At the DFT (PBE) level, N5 Sc4 Y1 (space group Immm, orthorhombic) (-3% biaxial strain in the (001) plane) shows a volume per atom of 12 Å^3/atom. At the DFT (PBEsol) level, a 2D slab of Hf1 S4 V1 (on the lattice of HfVSe4) shows an average nearest-neighbor distance of 2.429 Å, a thickness d from the bottommost to the topmost atom of 2.862 Å and a mean distance between the sulfur site and the 3 closest atoms of 2.469 Å. At the MACE-MPA-0 (machine-learned potential) level, Al2 As2 In2 P1 Sb1 (space group P1, triclinic) (P1 order with 67% unlike pairs) shows a polycrystalline shear modulus in the Voigt-Reuss-Hill approximation of 26.51 GPa, an isotropic Young's modulus in the Voigt–Reuss–Hill (VRH) scheme of 69.39 GPa, a highest Γ-point phonon frequency of the simulation cell of 384.5 cm-1, a total-energy difference E − E(ordered Pm) of -5.793 meV atom⁻¹, a Voigt-Reuss-Hill Poisson ratio ν_VRH of 0.309 and an empirically estimated Vickers hardness of 4.002 GPa. At the DFT (PBEsol) level, C2 Si1 Ta1 (space group P63mc, hexagonal) shows a volume per atom of 12 Å^3/atom. At the DFT (PBE) level, In1 Li3 (space group Pm-3m, cubic) (remark: without LO-TO splitting) shows a maximum zone-center phonon frequency (no LO-TO splitting) of 356 cm-1. According to DFT (PBEsol), Cs2KAgF6 (space group Fm-3m) has a formation energy per atom of -2.1 eV per atom. According to DFT (PBEsol), Ag1 Mo1 (space group Cmmm, orthorhombic) (+0.8% biaxial strain in the (001) plane) has a volume per atom of 16 Å^3/atom. According to DFT-LDA, Mo1 Ta1 Te4 (space group P-3m1, trigonal) (remark: doubtful: it includes the strain energy of another functional's geometry) has a formation energy per atom of -0.3 eV per atom. At the GFN1-xTB (tight binding) level, Co2 Ni3 Si10 (space group R-3m, rhombohedral) (-1.6% biaxial strain in the (0001) plane) (remark: doubtful: it relaxed to a cell whose proportions differ from the given one's by over 8%) shows a strain energy of -4.519 meV atom⁻¹ and an average in-plane stress (tensile positive) of 1.762 GPa. In experiments on unstrained KNbO3 (R3m), the highest zone-centre phonon is 600 cm⁻¹ (A1(TO) frequency). At the DFT (PBE) level, rhombohedral KNbO3 (space group R3m) (+1.6% biaxial strain in the (0001) plane, other dimensions held) (remark: without LO-TO splitting) shows a maximum zone-center phonon frequency (no LO-TO splitting) of 592 cm-1. At the DFT (PBE) level, Au1 Ga1 (space group Pnma, orthorhombic) shows a density of electronic states g(E) within roughly 0.2 eV on either side of the Fermi level of 0.225 states/eV per atom. Experimentally, unstrained CuGaS2 (chalcopyrite, I-42d) has a band gap of 2.43 eV. At the r2SCAN meta-GGA level, CuGaS2 (space group P3m1) (+1% biaxial strain in the (10-10) plane) shows a theoretical E_g of 0.0 eV. According to PET-MAD-S 1.6 (machine-learned potential), Pd1 Pt1 Si1 (space group F-43m, cubic) (+3% uniaxial strain along [001]) has a lowest q = 0 optical phonon frequency ν_opt (minus sign if imaginary) of 146.1 cm-1. As measured, unstrained MgTe (F-43m) has a band gap of 3.6 eV. At the HSE06@PBE level, B1 magnesium telluride (+1.5% biaxial strain in the (001) plane, other dimensions held) shows a theoretical lowest direct bandgap of 2.926 eV. At the r2SCAN meta-GGA level, Ca1 O6 Pb1 Ti2 (space group P4/mmm, tetragonal) (at 8 GPa) shows a volume per atom of 11 Å^3/atom. At the MACE-MPA-0 (machine-learned potential) level, InBSb2 (space group R3m) shows a volume per atom of 26 Å^3/atom. According to DFT-LDA, La3Sc2InN6 (space group P3m1) has an effective mass of electrons of 0.53 mₑ. At the r2SCAN meta-GGA level, C1 Se1 Zr2 (space group P63/mmc, hexagonal) (on the lattice of Zr2CS) shows an average nearest-neighbor distance of 2.409 Å and a mean distance between the selenium site and the 6 closest atoms of 2.722 Å. In the lab, ZnSe (F-43m) shows a volume of 22.55 Å³/atom (diffraction). According to SevenNet-l3i5+D3(BJ) (machine-learned potential), 4H-ZnSe (space group P63mc) has a volume per atom of 23 Å^3/atom. According to DFT (PBE), WAs2 (tungsten diarsenide) (space group I4/mmm, tetragonal) has a lowest q = 0 optical phonon frequency ν_opt (minus sign if imaginary) of 108.7 cm-1. According to r2SCAN meta-GGA, Ge1 Ni2 Pt2 Si3 (space group Pm, monoclinic) (remark: doubtful: it includes the strain energy of another functional's geometry) has a formation energy per atom of -0.5 eV per atom. At the PET-OMat-S (machine-learned potential) level, a 2D slab of As4 S3 Se3 (-1% biaxial strain in its plane) shows a strain energy of 0.871 meV atom⁻¹ and an average in-plane stress (tensile positive) of -0.404 N/m. At the DFT (PBE) level, Ge3Si5C4 (space group Pm) (-0.8% biaxial strain in the (100) plane) (remark: doubtful) shows a strain energy of 0.951 meV atom⁻¹. According to PET-MAD-S 1.6 (machine-learned potential), BiSbTe (space group P3m1) (+4.5% uniaxial strain along [1-100]) has a strain energy of 6.066 meV atom⁻¹ and a tension-positive uniaxial stress of 1.368 GPa. According to DFT (PBEsol), Nb2CN (space group Imma) has a volume per atom of 11 Å^3/atom. According to DFT (PBE), Cu3 In7 Ni4 (space group P3m1, trigonal) (remark: doubtful) has a volume per atom of 20 Å^3/atom. At the r2SCAN meta-GGA level, L12 Au3Li shows a Voigt-Reuss-Hill Poisson ratio ν_VRH of 0.391, a longitudinal acoustic velocity (polycrystalline average) of 3.181 km/s, a transverse wave speed c_T in a polycrystalline solid of 1.344 km/s and a Debye temperature from elastic wave velocities of 177.4 K. At the DFT (PBE) level, In2Te5 (diindium pentatelluride) (space group I4/m, tetragonal) (remark: doubtful) shows an effective mass of electrons of 0.33 mₑ. According to DFT-LDA, Mg2ZnO3 (space group P-3m1) (+2.4% biaxial strain in the (0001) plane) has a theoretical E_g of 3.1 eV. According to DFT (PBEsol), Ge2 Si8 Ta2 W3 (space group Fmm2, orthorhombic) has a volume per atom of 14 Å^3/atom. According to DFT (PBE), Y2ScInN4 (space group C2/m) (remark: without LO-TO splitting) has a maximum zone-center phonon frequency (no LO-TO splitting) of 554 cm-1. According to DFT (PBEsol), Lu1 O7 Si2 Y1 (space group C2, monoclinic) has a lowest q = 0 optical phonon frequency ν_opt (minus sign if imaginary) of 99.64 cm-1.